Sr4SiI3Br (space group C2/m) by HSE06 hybrid DFT => theoretical VBM–CBM gap 0.79 eV
Na2BaNiO4 (space group I-42m) by r2SCAN+U => formation energy per atom -1.61 eV/atom
CsNiCl3 (space group P63/mmc) by HSE06 hybrid DFT => net spin moment 0.00 μB per atom
BaFe2Te3 (space group Amm2) by r2SCAN+rVV10 => volume 30.1 Å3/atom
BaYCo2O5 (space group P4/mmm) by DFT (PBE) => mass per unit volume 6.27 g/cc, formation energy ΔE_cp relative to the most competing phases 86 meV per atom, energy of cohesion 5.55 eV/atom, D(E_F) 1.05 per eV per atom
FeSbOF6 (space group Imma) by r2SCAN+U => volume 16.1 Å3/atom
TaNTe (space group Pmmn) by r2SCAN+rVV10 => volume 21.1 Å3/atom
LaY2GaO6 (space group P21) by r2SCAN meta-GGA => mass per unit volume 6.16 g/cc, formation energy ΔE_cp relative to the most competing phases 102 meV per atom, energy of cohesion 6.53 eV/atom
Cr3RhN (space group Pm-3m) by r2SCAN meta-GGA => mass per unit volume 7.48 g/cc, energy of cohesion 4.47 eV/atom, D(E_F) 0.736 per eV per atom
LiYPd2 (space group Fm-3m) by DFT (PBE) => theoretical VBM–CBM gap 0.00 eV
AgFeOBr2 (space group P21/c), transition: Néel by r2SCAN+U+rVV10 fit to orders => θ_CW (fit to energies of magnetic configurations) -773 K, magnon band width W_mag (fit to spin configurations) 73 meV, magnon speed from a fit to the energies of magnetic configurations 27.5 km s⁻¹
ZrFeP (space group Pnma) by r2SCAN meta-GGA => net spin moment 0.00 μB per atom
La2CuFeO6 (space group R-3) by r2SCAN+U => formation energy per atom -2.51 eV/atom
LiGaH4 (space group Cmcm) by r2SCAN meta-GGA => mass per unit volume 1.99 g/cc, formation energy ΔE_cp relative to the most competing phases 15 meV per atom, energy of cohesion 2.44 eV/atom
Cs3TlF6 (space group Fm-3m) by HSE06 hybrid DFT => volume 24.6 Å3/atom; vs lab value: Cs3TlF6 (I4/mmm): volume 22.22 Å³/atom (diffraction)
YFe2 (space group P63/mmc) by r2SCAN meta-GGA => maximum local magnetic moment 2.66 μ_B, magnetisation μ_0M 0.89 T, unsigned degree of spin polarisation at E_F 66 %, energetic preference for ferromagnetism over the lowest-lying alternative ordering 10.6 meV per magnetic atom; vs lab value: YFe2 (Fd-3m): saturation moment per atom 0.967 μB (0 K); YFe2 (MgCu2 type, Fd-3m): ordered moment 1.77 μB (for Fe)
PrRu2B2 (space group Fddd) by DFT (PBE) => volume 15.1 Å3/atom
BaPdP2 (space group I4/mmm), spin-paired calculation by r2SCAN meta-GGA => incompressibility 60 GPa
3R-AgGaO2 by HSE06 hybrid DFT => theoretical smallest direct band-gap energy E_g,dir 3.47 eV; vs lab value: AgGaO2 (β, Pna21): band gap 2.1 eV
FePdF5 (space group P-1) by r2SCAN meta-GGA => theoretical VBM–CBM gap 1.97 eV
K3Sc3Zr2O10 (space group Cmcm), compare: mixture by RPBE => RPBE equilibrium volume 16.56 Å3/atom, energy of formation E_f at the RPBE level -2.861 eV/atom
Bi2ZnTiO6 (space group I4mm) by HSE06+D3 => net spin moment 0.00 μB per atom
Zn(ClO4)2 (space group R-3) by r2SCAN+rVV10 => volume 12.6 Å3/atom
NaSnN (space group P63mc) by r2SCAN+rVV10 => theoretical smallest direct band-gap energy E_g,dir 1.79 eV
BaTe (space group Pm-3m) by HSEsol => theoretical smallest direct band-gap energy E_g,dir 1.60 eV, theoretical band gap with SOC 1.28 eV, mass per unit volume 6.05 g/cc, formation energy ΔE_cp relative to the most competing phases 141 meV per atom; vs lab value: BaTe (Fm-3m): density 5.13 g/cm³ (298 K)
NaFe2VN4 (space group Pmn21) by r2SCAN meta-GGA => maximum local magnetic moment 3.29 μ_B, magnetisation μ_0M 0.00 T, energetic preference for ferromagnetism over the lowest-lying alternative ordering -440 meV per magnetic atom
LaCoO3 (space group P-1), element: Co by PBEsol+U+V => mean U_LR 7.67 eV, average intersite interaction V with the ligands from linear-response theory 1.02 eV, PBEsol+U+V d-orbital weight at the VBM 7 %
KNaO (space group C2/c) by DFT (PBE) => formation energy per atom -1.07 eV/atom
C14 Laves phase YRe2 by r2SCAN meta-GGA => net spin moment 0.00 μB per atom
FeMo2O4(SO4)2 (space group P-1) by r2SCAN meta-GGA => volume 14.6 Å3/atom
GaVO4 (space group I-4) by HSE06 hybrid DFT => theoretical smallest direct band-gap energy E_g,dir 5.24 eV
Cr7Se9Br3 (space group Cm) by r2SCAN meta-GGA => mass per unit volume 5.18 g/cc, formation energy ΔE_cp relative to the most competing phases 33 meV per atom, energy of cohesion 3.55 eV/atom